When unstrained AlN (point group 6mm, P63mc) is measured, the density is 3.26 g/cm³. When unstrained AlN (wurtzite, P63mc) is measured, c = 4.978 Å (300 K). According to r²SCAN, w-aluminium nitride (biaxially strained by -1.2% in the (10-10) plane) has a lattice constant c of 4.916 Å, a calculated density of 3.333 g/cm³, an average nearest-neighbor distance of 1.876 Å, a minimum first-shell distance around N of 1.876 Å, a maximum first-shell bond length around nitrogen of 1.886 Å and a strain perpendicular to the (10-10) plane of 0.736 %.

At the r²SCAN+D3(BJ) level, ordered CdCl1.5Br0.5 in Pmm2, #25 (remark: doubtful) shows a lattice constant c of 7.646 Å.

Measurements on unstrained CuBiOTe (P4/nmm) find a = 4.035, c = 9.516 Å (polycrystal, X-ray diffraction). At the r²SCAN level, CuBiOTe in P4/nmm, #129 (+1.5% strain applied along the [100] axis) shows a lattice constant c of 9.585 Å, a calculated density of 8.789 g/cm³, an average nearest-neighbor distance of 2.494 Å, a minimum first-shell distance around O of 2.345 Å, a maximum first-shell bond length around oxygen of 2.366 Å and a ⟨ε⊥⟩ of -0.461 %.

At the GGA-PBEsol level, PbSbO2F in P2_1/m, #11 (remark: doubtful) shows a lattice constant c of 7.265 Å.

At the r²SCAN level, B2NP in I-42d, #122 (+2% strain applied along the [100] axis) shows a lattice constant c of 8.093 Å, a calculated density of 3.175 g/cm³, an average nearest-neighbor distance of 1.720 Å, a minimum first-shell distance around B of 1.645 Å, a maximum first-shell bond length around boron of 1.656 Å and a ⟨ε⊥⟩ of -0.343 %.

When unstrained CuInS2 (roquesite, I-42d) is measured, the density is 4.78 g/cm³ (calculated from cell, X-ray cell). When unstrained CuInS2 (P-4m2) is measured, a = 3.932, c = 5.498 Å (single crystal, single-crystal X-ray diffraction). According to r²SCAN, CuAu-ordered CuInS2 in P-4m2 (+1% biaxial strain in the (100) plane) has a lattice constant c of 5.543 Å, a calculated density of 4.688 g/cm³, an average nearest-neighbor distance of 2.366 Å, a minimum first-shell distance around S of 2.321 Å, a maximum first-shell bond length around sulfur of 2.500 Å and a strain perpendicular to the (100) plane of -0.786 %.

Experiment gives unstrained GaSe (3-layer polytype, R3m) a = 3.75, c = 24 Å. Experiment gives unstrained GaSe (hexagonal, P63/mmc) a density of 5.03 g/cm³. At the HSE06+D3 level, γ-GaSe in R3m (+1% uniaxial strain along [1-100]) shows a lattice constant c of 24.51 Å, a calculated density of 4.899 g/cm³, an average nearest-neighbor distance of 2.455 Å, a minimum first-shell distance around Ga of 2.450 Å, a maximum first-shell bond length around gallium of 2.467 Å and a ⟨ε⊥⟩ of -0.277 %.

At the r²SCAN+D3(BJ) level, Ge3Ga3Sb3SeS2 in P31m (+2% uniaxial strain along [11-20]) shows a lattice constant c of 7.889 Å, a calculated density of 4.892 g/cm³, an average nearest-neighbor distance of 2.467 Å, a minimum first-shell distance around Sb of 2.598 Å, a maximum first-shell bond length around antimony of 2.613 Å and a ⟨ε⊥⟩ of -0.679 %.

When unstrained Rb2MgF4 (K2NiF4 type, I4/mmm) is measured, a = 4.055, c = 13.79 Å. At the HSE level, K2NiF4-type Rb2MgF4 (+2% strain applied along the [100] axis) shows a lattice constant c of 13.83 Å, a calculated density of 3.851 g/cm³, an average nearest-neighbor distance of 2.263 Å, a minimum first-shell distance around Mg of 1.990 Å, a maximum first-shell bond length around magnesium of 2.082 Å and a ⟨ε⊥⟩ of -0.513 %.

According to r²SCAN, AgGaSe2O8 in C2/m, #12 (remark: doubtful: two programs disagree under PBEsol) has a lattice constant c of 7.268 Å.

According to r²SCAN, Sc3S4 in I4/mmm, #139 (biaxially strained by +0.8% in the (100) plane) has a lattice constant c of 10.35 Å, a calculated density of 3.125 g/cm³, an average nearest-neighbor distance of 2.576 Å, a minimum first-shell distance around S of 2.565 Å, a maximum first-shell bond length around sulfur of 2.613 Å and a strain perpendicular to the (100) plane of -0.241 %.

When unstrained BiAsO4 (tetragonal, I41/a) is measured, a = 5.09, c = 11.724 Å. When unstrained BiAsO4 (tetrarooseveltite, scheelite type, I41/a) is measured, the density is 7.64 g/cm³ (from X-ray cell). At the r²SCAN level, tetrarooseveltite (bismuth(III) arsenate) (biaxially strained by -0.5% in the (110) plane) shows a lattice constant c of 11.64 Å, a calculated density of 7.642 g/cm³, an average nearest-neighbor distance of 1.818 Å, a minimum first-shell distance around As of 1.698 Å, a maximum first-shell bond length around arsenic of 1.701 Å and a strain perpendicular to the (110) plane of 0.530 %.